| Compound | Symmetry | experimental value | Functional | Remark | Calculated band gap [eV] |
|---|---|---|---|---|---|
| Rb3N2F9 | P321 | - | HSE06 hybrid DFT | - | 6.02 |
| N₄OTi₈ | P4̄m2 | - | HSE06 hybrid DFT | - | 0.00 |
| monoclinic distrontium silicate | - | - | GW (G0W0@r2SCAN) | - | 7.50 |
| HfKMnS₃ | Cmcm | - | HSE06 hybrid DFT | - | 0.00 |
| Ag₂Cs₂SnTe₄ | Fmm2 | - | HSE06 hybrid DFT | - | 1.25 |
| CrPt₂Se₆ | C2/m | - | HSE06 hybrid DFT | - | 0.00 |
| Al₁₀Rh₂Sr | Cmcm | - | r2SCAN meta-GGA | - | 0.00 |
| C₁₆H₁₂I₂ | R3̄m | - | r2SCAN+rVV10 | - | 3.34 |
| BrCrHoO₄ | C2/m | - | HSE06 hybrid DFT | 4f levels left out | 1.25 |
| ordered Mg₀.₅Hg₀.₅O | R3̄m | - | HSE06 hybrid DFT | - | 3.21 |
| O₆TeYb₂ | P321 | - | HSE06 hybrid DFT | - | 4.60 |
| Cu₄GaScTiZn | P4/mmm | - | r2SCAN meta-GGA | - | 0.00 |
| AlBCaNi₃ | P6/mmm | - | r2SCAN meta-GGA | - | 0.00 |
| C4A3 | I4̄3m | - | HSE06 hybrid DFT | - | 5.56 |
| ureyite (CrNaO₆Si₂) | - | - | HSE06 hybrid DFT | - | 4.83 |
| CuRbS₄Sm₂ | Cmcm | - | HSE06 hybrid DFT | 4f levels left out | 1.86 |
| AsCoMn₃P₃ | Pm | - | HSE06 hybrid DFT | - | 0.00 |
| O₁₂TiTl₂W₃ | C2 | - | HSE06 hybrid DFT | - | 4.23 |
| C₁₃H₉N₃O₆S₄ | P1̄ | - | HSE06 hybrid DFT | - | 0.88 |
| Fe₂MoV | P4/mmm | - | r2SCAN meta-GGA | - | 0.00 |
| PaRb₃Se₈Y₃ | R3̄m | - | HSE06 hybrid DFT | - | 2.06 |
| Mg(HSO4)2 | P21/c | - | GW (G0W0@r2SCAN) | - | 10.02 |
| BaSn₂YbZn₂ | P3̄m1 | - | r2SCAN meta-GGA | - | 0.00 |
| C₆H₅NO₅S | P1̄ | - | HSE06 hybrid DFT | - | 4.77 |
| BaPbO3 | Imma | - | HSE06 hybrid DFT | - | 0.50 |
| C₁₀H₁₃Cl₃N₄Ni | Cc | - | HSE06 hybrid DFT | - | 3.10 |
| EuGePt | P2₁3 | band gap 0 eV (metallic, no gap) | HSE06 hybrid DFT | - | 0.00 |
| PdPt₂Te₆ | P3̄1m | - | HSE06 hybrid DFT | - | 0.00 |
| H₄Mg₂Pd | C2/c | - | HSE06 hybrid DFT | - | 2.45 |
| Gd₂O₉W₂ | Pbcn | - | HSE06 hybrid DFT | - | 3.75 |
| Au₂MgMn | P4/mmm | - | r2SCAN meta-GGA | - | 0.00 |
| C5H5Cl2N3 | Iba2 | - | r2SCAN+rVV10 | - | 2.88 |